DFT results

1. Fe2PbO3 (space group P2_1/m, no. 11): PBE+U heat of formation -1.39 eV per atom
2. AuPd (space group R-3m, no. 166), under biaxial strain of +0.5% in the (0001) plane: vdW-DF-cx volume 16.1 Å³/atom
3. Sc2CO (space group R-3m, no. 166), +1.6% equibiaxial strain in (0001), other strain components zero: GGA-PBEsol electronic density of states near the Fermi level (within about 0.2 eV) 0.077 states/eV per atom, strain energy E_s 7.554 meV per atom, average in-plane stress (σ_xx + σ_yy)/2 (tensile > 0) 6.602 GPa
4. VTi2HfSe8 (space group P2, no. 3): GGA-PBE net spin moment 0.09 Bohr magnetons per atom
5. Zr2SiGeTe8 (space group Pmmm): PET-OMat-S (machine-learned potential) lowest Γ-point phonon frequency excluding acoustic modes (imaginary reported as negative) -77.04 cm^-1
6. TiMoC2 (space group R-3m), on the lattice of VMoC2: GGA-PBE electronic density of states near the Fermi level (within about 0.2 eV) 0.308 states/eV per atom, average electron speed at the Fermi level 5.677 10⁵ m/s
7. FeO2 (space group Fd-3m, no. 227): vdW-DF2 net spin moment 0.67 Bohr magnetons per atom
8. HfZrSe4 (space group P21/m), -3% uniaxial strain along [100], other dimensions held: r²SCAN CBM effective mass 0.37 m0
9. Sn2Sb2Se5 (space group Cm, no. 8), +2.4% equibiaxial strain in (001), other strain components zero: GGA-PBEsol average nearest-neighbor distance 2.756 Å, shortest center-to-vertex distance in the Se coordination polyhedron 2.709 Å, longest Se–X distance (X = first-shell neighbor) 3.256 Å
10. Ti2ZrNbGe2Si6 (space group C222), +1.6% biaxial strain in the (010) plane, other dimensions held: GGA-PBEsol average nearest-neighbor distance 2.594 Å, shortest center-to-vertex distance in the Nb coordination polyhedron 2.615 Å, longest Nb–X distance (X = first-shell neighbor) 2.835 Å
11. Al4NiIr2Mn (space group Cmmm, no. 65), fixed MnCo2NiAl4 cell: RPBE calculated electronic band gap 0.00 eV
12. CoNa2SiO4 (space group C2/m, no. 12): GGA-PBE maximum local spin moment 2.518 μ_B [experiment: CoNa2SiO4 (phase not stated): ordered moment = 2.7 μB (for Co, 1.2 K)]
13. PbSiCSn, isolated sheet: GGA-PBE electronic density of states near the Fermi level (within about 0.2 eV) 0.251 states/eV per atom
14. HfSiC2 (space group P3m1, no. 156): HSE calculated electronic band gap 1.54 eV
15. SnSi3Ge4 (space group P-4m2), -1.6% uniaxial strain along [001]: GFN1-xTB (tight binding) (remark: without LO-TO splitting) highest optical phonon frequency at Γ 347 cm^-1
16. LuSc3Ga2Al2O12 (space group R3), +2.4% uniaxial strain along [0001], other dimensions held: GGA-PBEsol (remark: doubtful: it includes the strain energy of another functional's geometry) strain energy E_s 12.57 meV per atom
17. TaCo3 (space group Pm-3m), on the lattice of TaRu3: GGA-PBE electronic density of states near the Fermi level (within about 0.2 eV) 1.034 states/eV per atom, average electron speed at the Fermi level 1.952 10⁵ m/s, spin polarization around the Fermi energy -91.60 %, G_H 50.55 GPa, Hill Young's modulus E_H 125.4 GPa, C11 115.4 GPa
18. B2 CoBe: HSE maximum local spin moment 0.388 μ_B
19. MnTe (space group Cmcm, no. 63): GGA-PBEsol (remark: doubtful) volume 21.7 Å³/atom [experiment: MnTe (P63/mmc): volume = 25.20 Å³/atom (diffraction)]
20. MnRh2Si (space group Fm-3m, no. 225): PET-OMat-S (machine-learned potential) G_H 26.66 GPa, Hill Young's modulus E_H 76.62 GPa, C11 206.5 GPa, C12 200.9 GPa, C44 75.93 GPa, Hill-averaged Poisson ratio 0.437
21. Ga2GeSiO7 (space group Cm, no. 8): r²SCAN volume 11.0 Å³/atom
22. Al5Ni2 (space group R-3m, no. 166): GGA-PBEsol volume 13.9 Å³/atom
23. ordered Sn0.125Si0.875 (space group Pmm2, no. 25): GFN1-xTB (tight binding) volume 23.0 Å³/atom
24. AuIn (space group P4/mmm), +3% uniaxial strain along [001]: r²SCAN electronic density of states near the Fermi level (within about 0.2 eV) 0.273 states/eV per atom, strain energy E_s 5.674 meV per atom, applied uniaxial stress (σ > 0 for tension) 3.089 GPa
25. ordered Cd0.5Zn0.5S0.5Se0.5 (space group P3m1, no. 156): GGA-PBEsol volume 23.5 Å³/atom
26. PdCoGe (space group P4/nmm, no. 129), fixed IrPdGe cell: MS2 net spin moment 0.33 Bohr magnetons per atom
27. hexagonal La2O3 (space group P-3m1), -2.4% biaxial strain in the (0001) plane: GGA-PBE strain energy E_s 14.55 meV per atom, average in-plane stress (σ_xx + σ_yy)/2 (tensile > 0) -5.957 GPa
28. TiPdGe (space group P-62m), -2% biaxial strain in the (0001) plane: GGA-PBEsol volume 15.0 Å³/atom [experiment: unstrained TiPdGe (P-62m): volume = 15.52 Å³/atom (293 K, diffraction)]
29. PtTiSe4 (space group C2/m, no. 12): PBE+D3(BJ) (remark: doubtful) electronic density of states near the Fermi level (within about 0.2 eV) 0.293 states/eV per atom
30. WO3 (space group Pm-3m), +3% biaxial strain in the (001) plane: LAK volume 14.7 Å³/atom [experiment: unstrained WO3 (P21/c): volume = 13.22 Å³/atom (diffraction)]
31. ordered Ge0.6Si0.4 (space group R3m, no. 160), under biaxial strain of -1.5% in the (100) plane: SevenNet-l3i5 (machine-learned potential) strain energy E_s 4.536 meV per atom, average in-plane stress (σ_xx + σ_yy)/2 (tensile > 0) -2.215 GPa
32. α-NaAlO2 (space group R-3m): GGA-PBE CBM effective mass 0.38 m0